Crystal & Symmetry & Case & Method & Remark & Result & observed \\
\hline
Ga4TeSe2S & P3m1 & neutral Ga-on-Te antisite, 32-atom cell, from the pure elements & r2SCAN+D3(BJ) & doubtful: it includes the strain energy of another functional's geometry & defect formation energy 2.71 eV & - \\
PtPdSi & I-4m2 & neutral Si-on-Pd antisite, 24-atom cell, from the pure elements & r2SCAN & - & defect formation energy 2.14 eV & - \\
(11-20) MoRuN$_{2}$ surface & P6$_{3}$/mmc & 5.7 Å thin film & PBEsol & - & surface formation energy 1.98 J/m^2 & - \\
(110) pyrite-type cobalt ditelluride surface & - & 4.4 Å thin film & LDA & doubtful: it includes the strain energy of another functional's geometry & surface formation energy 0.85 J/m^2 & - \\
HfSSe & P21/m & sheet, 2 layers & rev-vdW-DF2 & doubtful & average electron effective mass 0.41 m_0 & - \\
ε-tungsten hemicarbide & - & neutral tungsten self-interstitial, supercell size: 27 atoms & PBE & - & density of electronic states g(E) within roughly 0.4 eV on either side of the Fermi level 0.470 states/eV per atom & - \\
VSn$_{2}$S$_{6}$ & C2/m & 2D sheet, 1 ML & PBE+D3(BJ) & - & density of electronic states g(E) within roughly 0.2 eV on either side of the Fermi level 0.360 states/eV per atom; near-E$_{F}$ spin polarization 96.57 %; max. atomic spin moment m$_{s}$ 1.004 μB & - \\
HfTi2Nb3C3N3 & Cm & - & PW91 & doubtful: it includes the strain energy of another functional's geometry & alloy formation enthalpy from the C2/m parent compounds HfTi$_{2}$Nb$_{3}$N$_{6}$ and HfTi$_{2}$Nb$_{3}$C$_{6}$ -56.15 meV atom⁻¹ & - \\
TaMoS$_{2}$Se$_{2}$ & Pm & 2D sheet, 1 ML & PBEsol & - & density of electronic states g(E) within roughly 0.2 eV on either side of the Fermi level 0.595 states/eV per atom & - \\
brookite titanium(IV) oxide & - & - & LDA & - & volume 10.4 Å^3/atom & volume = 10.72 Å³/atom (diffraction) \\
tetragonal Hf$_2$MgCaP$_4$ & P4/mmm, #123 & neutral missing Mg atom (v$_{\mathrm{Mg}}$), 32-atom supercell, referenced to the pure elements & SevenNet-0 (machine-learned potential) & - & defect formation energy 2.34 eV & - \\
Ag3AsS3 & R3c & Si substituting for As, 1 in 4 & PBE & - & net magnetic moment of the simulation cell (spin only) 0.925 μB; max. atomic spin moment m$_{s}$ 0.218 μB & - \\
cadmium(II) telluride & Imm2 & antimony at the tellurium position, +1% biaxial strain in the (110) plane, 1/16 doping & PBEsol+D3(BJ) & doubtful: it includes the strain energy of another functional's geometry & energy of substitution 1.46 eV & - \\
BAs & Fmm2 & - & rVV10 & - & volume 19.5 Å^3/atom & BAs (F-43m): volume = 13.63 Å³/atom (diffraction) \\
(110) IrCo$_{3}$ surface & Cmc2$_{1}$ & 4.4 Å thin film & PW91 & - & calculated VBM–CBM gap 0.00 eV & - \\
FeW$_{3}$Co$_{2}$Ni$_{2}$ & Cmm2 & - & PBEsol & - & calculated VBM–CBM gap 0.00 eV & - \\